At the HSE06 hybrid DFT level, IrB3S3 (Cmc21) shows a calculated Eg^dir of 3.35 eV.
According to an estimate of Ce³⁺'s light (PBEsol ΔSCF and a learned potential's force constants), Ca1 N7 Si4 Y1 (P6_3) has an estimated Ce³⁺ Stokes shift of 0.34 eV and an estimated PL linewidth of each Ce(III) doublet component at room temperature of 259 meV.
According to r2SCAN meta-GGA, Ba1 Hf1 O9 Si3 (P-6c2) has a theoretical density of 4.54 g/cc, an energy relative to competing phases of -20 meV per atom and a cohesive energy per atom of 6.74 eV per atom.
According to r²SCAN+rVV10, CsCd (R-3m) has a calculated electronic band gap of 0.00 eV.
At the r²SCAN+rVV10 level, PbBr4 (lead tetrabromide) (P-1) shows a net magnetization of 0.00 Bohr magnetons per atom.
According to DFT (PBE), the Pt3 Si1 (111) surface (Pm-3m) has a vacuum work function of 5.30 eV.
According to PBEsol, Si: silicon with 1 B added and 2 Si removed, structure 0d16e6 has an energy change from the start of -2.80 eV.
According to r2SCAN meta-GGA, Au2 Ga3 Pd2 Zn1 (P1) has a ΔHf of -0.41 eV per atom.
According to two-component LDA, FeAsO4 (ferric arsenate) (P-1) has a defect-free positron lifetime τ_bulk of 218 ps.
According to r²SCAN+rVV10, YBi2O4Br (P4/mmm) has a net magnetization of 0.00 Bohr magnetons per atom.
At the r2SCAN meta-GGA level, Mg2Zr (I4/mmm) shows a ΔHf of 0.00 eV per atom.
At the G0W0 with the Bethe-Salpeter equation (from r²SCAN) level, KCl3 (potassium trichloride) (Pnma) shows a calculated optical gap E_opt from G_0W_0 plus the Bethe-Salpeter equation of 3.02 eV, a lowest direct exciton energy (G0W0+BSE) of 3.11 eV and a calculated binding energy of the exciton associated with the optical gap of 2.43 eV.
When CdO (Fm-3m) is measured, the volume is 12.94 Å³/atom (diffraction). At the r2SCAN meta-GGA level, B1 cadmium oxide shows a cell volume per atom of 13.0 Å³/atom.
In experiments on MgGa2Se4 (defect chalcopyrite-like, tetragonal, I-4), the band gap is 2.96 eV (powder, 300 K, UV-Vis-NIR diffuse reflectance). According to HSE06 hybrid DFT, MgGa2Se4 (magnesium gallium selenide) (I-42m) has a calculated Eg^dir of 2.21 eV.
According to RPBE, the Au overlayer on Pt(111) has a minimum exchange energy with the second layer of 0.32 eV, a residual of OH from the linear scaling relationship (LSR) of 0.06 eV and a U_diss of 1.60 V.
At the PET-OMat corrected by r²SCAN+rVV10, by classical dynamics level, Cl16 Dy3 Na7 (P-1) (element: Na, temperature: 600, vacancies: 2) shows a log10 Na self-diffusivity (or upper limit) in MD simulations with a DFT-corrected force field at T = 600 K and 2% Na-site vacancy concentration of -5.53 cm²/s, a log₁₀ of the 600 K Na ionic conductivity σ (Na vacancy fraction 2%, may be an upper limit) of -0.82 log₁₀ of S/cm and an Arrhenius barrier E_act for Na diffusion at a vacancy fraction of 2% on Na sites, by MD with a DFT-corrected force field of 0.40 eV.